{"formula": "xenotime YPO4", "sg": "I41/amd", "xc": "PET-OMAD-S (machine-learned potential)", "elastic constant C44 [GPa]": 72.06, "Poisson's ratio (Hill average)": 0.301, "longitudinal speed of sound in a polycrystal [km/s]": 7.327, "transverse speed of sound in a polycrystal [km/s]": 3.906, "elastic Debye temperature [K]": 569.3}
{"formula": "RbKBr2", "sg": "P4/mmm, No. 123", "xc": "PBE", "energy of mixing from KBr and RbBr in the Fm-3m structure [meV/atom]": 7.417}
{"formula": "VN", "sg": "P-62m, No. 189", "xc": "PET-MAD-S 1.6 (machine-learned potential)", "volume [Å³ per atom]": 9.3, "measured": "VN (Fm-3m): volume = 8.77 Å³/atom (diffraction)"}
{"formula": "frankdicksonite (BaF2)", "case": "uniaxially strained by -1.5% along [110]", "xc": "LDA", "volume [Å³ per atom]": 18.3, "measured": "unstrained BaF2 (Fm-3m): volume = 19.86 Å³/atom (diffraction)"}